{"formula": "GaSb", "sg": "P63/mmc", "experiment": "GaSb (F-43m): formation enthalpy = -41.9 kJ/mol", "xc": "DFT-r2SCAN", "remark": "doubtful: it includes the strain energy of another functional's geometry", "formation energy per atom [eV per atom]": 0.09}
{"formula": "AlBMn6Sb", "sg": "P-6", "xc": "DFT-PBE", "formation energy per atom [eV per atom]": -0.02}